Task: estimate the r²SCAN result for ReK3ClF6 (space group P4/mbm, tetragonal).
Answer: effective density of valence states at 300 K 3.5e+21 per cm³, distance to the next valence band of its spin 0.00 eV and distance to the valence top of the other spin 2.15 eV

Q: What does r²SCAN give for cesium bismuth protactinium oxide (Cs4BiPa3O12) (space group Im-3m, cubic)?
A: The volume is 17.0 Å³ per atom.

Q: What does r²SCAN give for GeO2 (space group C2/c, monoclinic)?
A: The volume is 19.1 Å³ per atom.
Experiment gives GeO2 (P42/mnm) a volume of 9.21 Å³/atom (diffraction).

Task: estimate the r²SCAN shifted to the HSE06 gap result for Cu2InAlSe2S2 (space group P1).
Answer: theoretical onset above band gap 0.07 eV, onset of direct absorption at 10 per μm 2.82 eV, direct absorption at 589 nm 4.0 per μm and efficiency of an ideal solar cell 0.5 μm thick by direct absorption 25.8 %